Compound & Space group & Case & Method & Remark & Result & measured \\
\hline
Ca2V2O7 & C2/m & - & LAK & doubtful: it includes the strain energy of another functional's geometry & enthalpy of formation -3.1 eV atom⁻¹ & Ca2V2O7 (P-1): formation enthalpy = -3083 kJ/mol (298 K, Kubaschewski's thermochemical tables) \\
In$_{5}$PAs$_{4}$ & I$\bar{4}$m2 & +1.2% (001) biaxial strain & SevenNet-l3i5+D3(BJ) (machine-learned potential) & without LO-TO splitting & highest optical phonon frequency at Γ 316 cm⁻¹ & - \\
CsCl-type PdIn & - & under uniaxial strain of -0.8% in the [110] direction & WC & - & electronic density of states near the Fermi level (within about 0.2 eV) 0.363 states/eV per atom; ⟨v$_{F}$⟩ 9.673 10⁵ m/s & - \\
Ba$_{2}$CN$_{2}$BrCl & Cm & - & r2SCAN & - & CBM effective mass 0.47 m0 & - \\
GaAlSb2 & P3m1 & +2% uniaxial strain along [0001], other dimensions held & WC & - & E(ε) − E(0) 3.980 meV/atom; tension-positive uniaxial stress 2.119 GPa & - \\
FeCo$_{2}$NiN & P4/mmm & lattice fixed to that of FeCo$_{2}$PdN & PBEsol+SOC & - & computed band gap 0.0 eV & - \\
RhCo2Sn & P4/mmm & - & PBEsol & - & magnetic moment per atom 0.7 Bohr magnetons per atom & - \\
Mg2Sc2Cu3Zn & P-4m2 & - & rev-vdW-DF2 & - & enthalpy of formation -0.3 eV atom⁻¹ & - \\
CdZn4Se5 & R3m & - & HSE06 & - & a-axis lattice constant 4.086 angstrom; c-axis length 50.35 angstrom; volumetric mass density 5.261 g/cm3; average nearest-neighbor distance ⟨d$_{NN}$⟩ 2.482 angstrom; shortest Cd nearest-neighbour distance 2.598 angstrom; longest Cd bond length in the first coordination shell 2.645 angstrom & - \\
HfPtAg$_{2}$ & I4/mmm & - & MACE-MPA-0 (machine-learned potential) & - & mean atomic volume 17 Å³/atom & - \\
Li3InAl2Te6 & I-4 & - & SCAN & - & CBM effective mass 0.68 m0 & - \\
Ga$_{4}$NAs$_{2}$Sb & I$\bar{4}$2m & - & GLLB-SC & - & CBM effective mass 0.05 m0 & - \\
GaAlAs2 & R3m & - & PBEsol & - & min. optical phonon freq. at Γ (imag. as negative) 51.85 cm⁻¹ & - \\
orthorhombic BeAg₂I₂Br₂ & Fmm2 & - & GFN1-xTB (tight binding) & - & hole conductivity effective mass (directional harmonic mean) 1.227 m0; arithmetic mean of the Voigt and Reuss shear moduli 5.28 GPa; aggregate Young's modulus Y (VRH) 14.20 GPa; highest Γ-point phonon frequency of the simulation cell 541.0 cm⁻¹; mixing energy relative to BeAg$_{2}$I$_{4}$ and BeAg$_{2}$Br$_{4}$ in the I$\bar{4}$2m structure -3.383 meV/atom; Poisson's ratio ν$_{H}$ in the Hill approximation 0.345 & - \\
Sc$_{4}$SbTe$_{4}$ & C2/m & - & TPSS & - & electronic density of states near the Fermi level (within about 0.2 eV) 0.347 states/eV per atom & - \\
Ti$_{6}$NbAlC$_{4}$ & P$\bar{6}$m2 & - & HISS & - & electronic density of states near the Fermi level (within about 0.4 eV) 0.341 states/eV per atom & - \\
In$_{2}$Se$_{2}$BrI & Cm & - & PET-OMat-S+D3(BJ) (machine-learned potential) & - & min. optical phonon freq. at Γ (imag. as negative) 24.18 cm⁻¹ & - \\
TiGeO4 & I-4m2 & 1 + 1 superlattice & r2SCAN & - & volumetric mass density 4.627 g/cm3; average nearest-neighbor distance ⟨d$_{NN}$⟩ 1.897 angstrom; a-axis lattice constant 3.709 angstrom; c-axis length 9.628 angstrom; average distance from Ti to its 6 nearest neighbors 1.954 angstrom; average distance from Ge to its 6 nearest neighbors 1.894 angstrom & - \\
HfV$_{2}$WN$_{4}$ & Pmm2 & - & PBEsol & - & enthalpy of formation -1.1 eV atom⁻¹ & - \\
SrNiSeO6 & P312 & at 2 GPa & LDA & doubtful & average high-frequency dielectric constant 5.804; long-wavelength refractive index n$_{∞}$ averaged over polarisation directions 2.409 & - \\
BaSr$_{2}$Zn & P4/mmm & - & BLYP & - & electronic density of states near the Fermi level (within about 0.2 eV) 1.237 states/eV per atom; ⟨v$_{F}$⟩ 2.981 10⁵ m/s & - \\
Y$_{3}$LuO$_{8}$ & Cm & - & r2SCAN & - & mean atomic volume 13 Å³/atom & - \\
KNa$_{2}$As & Immm & - & PBEsol & - & mean atomic volume 25 Å³/atom & - \\
Rb$_{2}$Zn$_{2}$AsSb & P$\bar{6}$m2 & - & mBJ & - & hole conductivity effective mass (directional harmonic mean) 0.210 m0 & - \\
zinc blende boron monoarsenide & - & - & DD-r2SCANH & - & computed direct gap E$_{g}$,dir 3.993 eV & smallest direct gap = 4.12 eV (298 K, ellipsometry) \\
orthorhombic InGaAl₃As₅ & Imm2, no. 44 & - & r2SCAN+SOC & - & hole conductivity effective mass (directional harmonic mean) 0.207 m0 & - \\
L12 Pt$_{3}$Ga & Pm$\bar{3}$m & - & RPA@r2SCAN & - & enthalpy of formation -0.5 eV atom⁻¹ & formation enthalpy = -165 kJ/mol (powder, direct synthesis calorimetry at 1373 K) \\
Ta$_{3}$Rh$_{5}$ & Cmmm & -0.8% (001) biaxial strain & BEEF-vdW & - & electronic density of states near the Fermi level (within about 0.2 eV) 0.864 states/eV per atom; E(ε) − E(0) 1.655 meV/atom; average in-plane stress (tensile positive) -2.030 GPa & - \\
CsPbO$_{6}$I & P312 & - & HSE06 & - & min. optical phonon freq. at Γ (imag. as negative) 49.73 cm⁻¹ & - \\
SrLaPd$_{2}$Sb$_{2}$ & P$\bar{3}$m1 & - & PBEsol & - & elastic stiffness constant C$_{33}$ 79.48 GPa; elastic stiffness constant C$_{44}$ 30.23 GPa; Poisson's ratio ν$_{H}$ in the Hill approximation 0.332; longitudinal wave velocity of the polycrystalline aggregate 3.817 km s⁻¹; transverse wave speed c$_{T}$ in a polycrystalline solid 1.915 km s⁻¹; θ$_{D}$ from elastic constants 217.1 K & - \\
Cd$_{3}$MgSe$_{3}$Te & P3m1 & - & PET-MAD-S 1.6 (machine-learned potential) & - & bulk modulus B$_{0}$ 44 GPa & - \\
MoPt2-type VPt$_{2}$ & Immm & -1.5% (010) biaxial strain & rev-vdW-DF2 & - & electronic density of states near the Fermi level (within about 0.2 eV) 0.666 states/eV per atom; ⟨v$_{F}$⟩ 4.885 10⁵ m/s; E(ε) − E(0) 7.241 meV/atom; average in-plane stress (tensile positive) -5.520 GPa & - \\